Q: What does DFT-r2SCAN give for a neutral Ta-on-Nb antisite (site 1 of 2) in TiTa3Nb2C3 (space group #156) (36 atoms/cell)?
A: The average outward displacement of the defect's nearest neighbors is -0.010 Å and the maximum displacement of a host atom from its unrelaxed position is 0.010 Å.

Q: What does DFT-r2SCAN give for NiCO5 (space group #1)?
A: The maximum atom-resolved spin moment is 1.511 μ_B.

Q: What does DFT-r2SCAN give for the (100) face of CaAgAsO4 (space group #82) (13.9 Å thick layer)?
A: The computed E_g is 1.99 eV.

Task: estimate the DFT-PBEsol result for delafossite PdCoO2.
Answer: cell length a 2.815 Å and c lattice constant 17.63 Å
Measurements on it find a = 2.831, c = 17.746 Å (delafossite 3R, hexagonal setting, powder X-ray diffraction).

Q: What does DFT-HSE06 give for Si substituting for Al (site 1 of 2) in Ga2AlAs3 (space group #146) (1 in every 8 substituted) (remark: doubtful)?
A: The energy of substitution is 2.28 eV.

Task: estimate the PET-OMat-S (machine-learned potential) result for Sc substituting for Y in YZrZn2 (space group #225) (1 in every 8 substituted).
Answer: energy of substitution -0.12 eV

Task: estimate the DFT-r2SCAN result for Ni2Cu (space group #141).
Answer: D(E) averaged from about 0.4 eV below to about 0.4 eV above E_F 0.977 states/eV per atom, spin polarisation in the vicinity of the Fermi level -65.92 % and maximum atom-resolved spin moment 0.659 μ_B

Task: estimate the DFT-HSE06 result for K substituting for Ba in cubic perovskite BaMoO3 (x_K = 12.5%) (remark: doubtful).
Answer: D(E) averaged from about 0.4 eV below to about 0.4 eV above E_F 0.283 states/eV per atom

Q: What does DFT-r2SCAN give for the (100) face of ThOsSi3 (space group #107) (10.5 Å thick layer)?
A: The surface formation energy is 1.59 J/m2.

Q: What does DFT-HSE06 give for a neutral missing Au atom (next to 4 Al, 6 Au, 3 Mg and 1 Sc) in MgScAu4Al2 (space group #166) (32 atoms/cell)?
A: The D(E) averaged from about 0.4 eV below to about 0.4 eV above E_F is 0.337 states/eV per atom.

Q: What does DFT-HSE06 give for the (100) surface of Tl2ZnSnSe4 (space group I-42m) (4.0 Å film)?
A: The computed E_g is 1.60 eV.

Task: estimate the WC result for the (110) face of PtNiSb4 (space group #10) (12.6 Å thick layer).
Answer: D(E) averaged from about 0.2 eV below to about 0.2 eV above E_F 0.330 states/eV per atom